First-principles data

crystal; symmetry; system; theory; remark; theoretical band gap [eV]; expt.
rhombohedral MgBeZn2S4; No. 160; -; r2SCAN0; -; 4.93; -
ZrRuAl; Cmcm; -; r2SCAN; -; 0.00; -
orthorhombic NbVW2; No. 65; -; HSEsol; -; 0.00; -
omega-Mo; -; -; HSE06; -; 0.00; Mo (Im-3m): band gap 0 eV (a metal, no gap)
monoclinic AlGa3S2Se4; No. 8; -; DD-r2SCANH+SOC; -; 3.46; -
ScSbNi2O6; R3; -; evGW0@r2SCAN; "not the ground state; doubtful: the step to a band edge, which was taken from another method's bands, may not hold here"; 4.24; -
RbLiGeF6; P312; on the lattice of CsLiGeF6; HSE06; -; 8.33; -
monoclinic PS2; No. 4; -; optB88-vdW; -; 1.50; -
monoclinic NaLiH2S2; No. 5; -; LDA; -; 3.06; -
orthorhombic Sn3Pb2S2Se3; No. 44; -; HSE06; -; 0.17; -
rhombohedral Sr2AsI; No. 166; -1.5% axial strain in the [1-100] direction; PBEsol; -; 1.26; -
Sb3GaS3Se3; R3; on the lattice of In3GaS3Se3; PBEsol; -; 0.72; -
Ti6InBi; P-6m2; -; HSE06; -; 0.00; -
trigonal CaSWO6; No. 143; -; rMS-RPBEl; -; 3.24; -
trigonal Hf2TaSe3Te3; No. 156; (0001) biaxial strain, ε_∥ = -4.5%, ε_⊥ = 0; HSE06+D3(BJ); -; 0.00; -
CuInTe2; Pmn21; -; rev-vdW-DF2; -; 0.00; CuInTe2 (chalcopyrite, I-42d): band gap 0.95 eV (298 K)
orthorhombic BaSrHgSb2; No. 36; -; r2SCAN0+SOC; -; 1.13; -
orthorhombic InAlPBi; No. 26; -; r2SCAN; -; 0.00; -
orthorhombic InGaS2Se; No. 36; -; r2SCAN+D3(BJ); -; 1.96; -
Sr4GeS5; I4; at 2 GPa; PBEsol+SOC; -; 2.19; -
orthorhombic HfZrCoNi; No. 38; -; LDA; -; 0.00; -
layered LiNbO2; -; -; HSE06; -; 2.45; -
tetragonal Zr2Ru; No. 139; -; vdW-DF3-opt1; -; 0.00; -
cubic CaSiO3 perovskite; -; +2% [001] uniaxial strain, lateral dimensions fixed; HSE06; -; 5.53; -